Computed values

With r2SCAN meta-GGA, we obtain for Nb₂Co₃Sn₂ intermetallic (#115) a calculated band gap of 0.00 eV.
Calculations on the manganese chromium oxide MnCrO₃ (#9) with r2SCAN meta-GGA yield a volume of 9.8 A^3/atom.
Calculations on Rh₄Ge₃Sb₆Te₃ (#146) with r2SCAN meta-GGA yield a formation energy from the elements of -0.38 eV/atom.
Calculations on the sodium lithium copper chloride Na₃Li₄Cu₂Cl₁₁ (#2) with r2SCAN meta-GGA yield a volume of 21.5 A^3/atom.
As measured, RbNbO3 (P-1) has a volume of 17.27 Å³/atom (diffraction). With r2SCAN meta-GGA, we obtain for RbNbO3 (I4/m) a volume of 18.6 A^3/atom.
Calculations on TlIrTeCl₂ (#62) with r²SCAN+rVV10 yield a volume of 25.1 A^3/atom.
With DFT (PBE), we obtain for LaCdSn intermetallic (#194) a density ρ of 7.27 g/cm³, a decomposition energy ΔE_d (compound minus competing phases) of 49 meV atom⁻¹, an E_coh of 3.29 eV/atom and a N(E_F) of 0.74 per eV per atom.
With r²SCAN+rVV10, we obtain for MgPuO₂(OH)₄·2H₂O (#12) a density ρ of 4.08 g/cm³, a decomposition energy ΔE_d (compound minus competing phases) of 6 meV atom⁻¹ and an E_coh of 4.28 eV/atom.